First-principles data

r2SCAN gives Ba2 Bi1 O6 Sr1 in R-3 a volume per atom of 17 Å³/atom.
r2SCAN+rVV10 predicts that RbPdP in C2/m has a volume per atom of 28 Å³/atom.
r2SCAN+rVV10 predicts that Cu1 Li1 Pa1 Te3 in Cmcm has a volume per atom of 28 Å³/atom.
r2SCAN gives Mg6 Pd5 Sn1 in Immm a volume per atom of 17 Å³/atom.
r2SCAN+U predicts that FrCr(SeO4)2 in R-3 has a volume per atom of 17 Å³/atom.
r2SCAN predicts that Fe1 Ga1 in R-3m has a volume per atom of 13 Å³/atom. Measurements on it find a volume of 13.33 Å³/atom (diffraction).
r2SCAN predicts that Al1 Mn1 Sc2 in P4/mmm has a volume per atom of 19 Å³/atom.
r2SCAN+rVV10 gives AuCl5 in Cmcm a volume per atom of 27 Å³/atom.